1. triclinic C9H5N (P-1), under an applied pressure of 2 GPa: r2SCAN+D3(BJ) calculated Eg (direct) 3.046 eV
2. orthorhombic zirconium platinum silicide ZrPtSi (Pnma), +1% uniaxial deformation along [001]: r2SCAN+SOC strain-induced change in total energy 1.479 meV per atom, uniaxial stress (tension positive) 2.844 GPa
3. Mn3Cu3Se8 (R-3m), spins 120° order: HISS highest spin magnetic moment among all atomic sites 3.649 μB
4. tetragonal CTe2 (P42/mnm): mTASK conduction-band effective mass 0.94 m_0
5. rhombohedral Pb7SSe5Te (R3m): GW (G0W0@r2SCAN) calculated E_gap 0.73 eV
6. cubic Hf-Mn-Rh-Fe compound HfMnRhFe (F-43m): RPA@PBEsol (remark: doubtful: it includes the strain energy of another functional's geometry) formation energy -0.33 eV per atom
7. tetragonal cesium aluminum fluoride Cs3AlF6 (I4/mmm): r2SCAN calculated E_gap 6.64 eV
8. monoclinic C14H10 (P21), under an applied pressure of 3 GPa: rVV10 (remark: doubtful: the cell isn't fully relaxed) mh* (harmonic average over directions) 1.652 m_0
9. nickelphosphide (Ni3P), +2.4% uniaxial deformation along [001]: MACE-MPA-0 (machine-learned potential) volume per atom 11.0 Å³/atom [experiment: unstrained Ni3P (I-4): volume 10.98 Å³/atom (diffraction)]
10. orthorhombic Cs-Mg-Cd-Bi compound CsMg3CdBi3 (Pmm2): r2SCAN bulk elastic modulus 22 GPa
11. cubic ScPb2TaO6 (Fm-3m), under an applied pressure of 3 GPa: HSE06 calculated Eg (direct) 3.667 eV, mh* (harmonic average over directions) 0.453 m_0
12. eriochalcite (H4CuO2Cl2), under an applied pressure of 7.5 GPa: PBEsol+D3(BJ) highest spin magnetic moment among all atomic sites 0.599 μB
13. orthorhombic barium palladium sulfide BaPdS2 (Cmcm), under biaxial strain of -1% in the (001) plane: HSE06 (remark: doubtful) mh* (harmonic average over directions) 1.563 m_0
14. FeNO4 (C2): PBEsol (remark: doubtful) conduction-band effective mass 7.25 m_0
15. tetragonal beryllium calcium oxide BeCaO2 (I-42d): mBJ calculated Eg (direct) 6.218 eV
16. tetragonal zirconium cobalt phosphide ZrCo2P2 (I4/mmm): PBEsol wavenumber of the lowest-lying optical phonon at the Brillouin zone centre (negative if imaginary) 156.0 cm⁻¹